Calculated properties

GeSi15 (R3), Al substituting for Si (site 5 of 7), 1 in 30 / HISS+SOC (remark: doubtful) / N(E) within ~0.4 eV of EF: 0.119 states/eV per atom
PuRu (Pm-3m), (110) surface, 7.0 Å film / PBEsol (remark: doubtful) / calculated VBM–CBM gap: 0.00 eV
BaSbAs (P3m1) / HSE06 (remark: doubtful: it includes the strain energy of another functional's geometry) / formation energy: -0.78 eV atom⁻¹
AuCsTe2Se (C2/c), Ag substituting for Au (AgAu), 1 in every 6 substituted / HISS / calculated largest gap near EF: 1.696 eV / calculated HOMO-LUMO gap: 1.696 eV
germanium diiodide (GeI2) (P6_3mc) / rev-vdW-DF2 / average volume per atom: 37.3 A^3/atom [measured: GeI2 (P-6m2): volume 32.94 Å³/atom (diffraction)]
Ni7Fe2 (0001) surface (P-31m), film 6.0 angstroms in thickness / BEEF-vdW / E_vac − EF: 5.09 eV
Ni5GaSe2, neutral Se-on-Ga antisite in a sheet, 32-atom cell, from the pure elements / r2SCAN / E_f: 2.13 eV
PtY3 (100) surface (Pnma), film 7.0 angstroms in thickness / PBEsol / surface energy σ: 1.12 J/m2